Computed values

Calculations on Ta₂RuAg (space group I4/mmm) with PET-OMAD-S (machine-learned potential) yield a formation energy per atom of 0.07 eV atom⁻¹.

Calculations on cubic rubidium sulphide with r2SCAN yield a volume per atom of 39.2 Å³/atom. Measurements on Rb2S (Fm-3m) find a volume of 37.31 Å³/atom (diffraction).

With r2SCAN, we obtain for TaNb₂N₃ (space group P6̄2m) a formation energy per atom of -1.34 eV atom⁻¹.

Calculations on zinc-blende GaP (space group F-43m) (-1.6% biaxial strain in the (001) plane) with AM05 yield a hole conductivity effective mass (directional harmonic mean) of 0.216 m₀, an energy relative to the unstrained structure of 4.990 meV/atom and an average of the two in-plane principal stresses (tension taken as positive) of -2.406 GPa. As measured, unstrained GaP (F-43m) has a hole mass of 0.6 m_e (single value).

With PET-OMAD-S (machine-learned potential), we obtain for ordered YSe₀.₂₅S₀.₇₅ (space group Pm3̄m) a Voigt–Reuss–Hill shear modulus of 35.56 GPa, an isotropic Young's modulus in the Voigt–Reuss–Hill (VRH) scheme of 94.64 GPa, a highest phonon frequency at q = 0 for the cell used in the calculation of 278.0 cm⁻¹, a mixing energy relative to YS and YSe in the Fm3̄m structure of 17.42 meV/atom, a Poisson's ratio (Voigt–Reuss–Hill average) of 0.331 and a longitudinal wave velocity of the polycrystalline aggregate of 5.178 km/s.

Calculations on β1-trinickel silicide (+1.6% uniaxial strain along [111]) with r2SCAN yield a lowest zone-centre optic mode frequency (negative when imaginary) of 202.8 cm⁻¹.

With PBE, we obtain for NbTa2 (space group P-3m1) (on the lattice of NbMo2) a density of states within about 0.2 eV of the Fermi energy of 1.165 states/eV per atom and an average band velocity magnitude at EF of 4.363 10⁵ m/s.

With PBEsol, we obtain for B1 strontium selenide (-2.4% uniaxial strain along [110], other dimensions held) a mean nearest-neighbor separation of 3.061 Å, a d_min(Sr–first shell) of 3.061 Å and a longest Sr–X distance (X = first-shell neighbor) of 3.098 Å.

Calculations on Ta (space group Im-3m) (+3% biaxial strain in the (001) plane, other dimensions held) with PBEsol yield a density of states within about 0.2 eV of the Fermi energy of 1.400 states/eV per atom, an average band velocity magnitude at EF of 5.662 10⁵ m/s, an unscreened plasma energy averaged over polarisation directions of 8.492 eV, an intraband plasma frequency ωp (E ∥ ab) of 8.379 eV, a c-axis unscreened plasma energy of 8.715 eV and a direction-averaged ρλ of 4.385 10⁻¹⁶ Ω m². In the lab, unstrained Ta (Im-3m) shows a plasma energy of 7.2 eV (295 K, Drude fit) and a plasma energy of 6.2 eV.

Calculations on WGeTi (space group I4mm) with r2SCAN yield a bulk modulus B of 194 GPa.

Calculations on rorisite (CaFCl) (space group P4/nmm) (+3% biaxial strain in the (001) plane) with r2SCAN yield a volume per atom of 17.5 Å³/atom. In the lab, unstrained CaFCl (P4/nmm) shows a volume of 17.23 Å³/atom (diffraction).

With PBEsol, we obtain for BaAlSiH (space group P3m1) (-1.6% uniaxial strain along [0001]) a theoretical min. direct gap of 1.161 eV.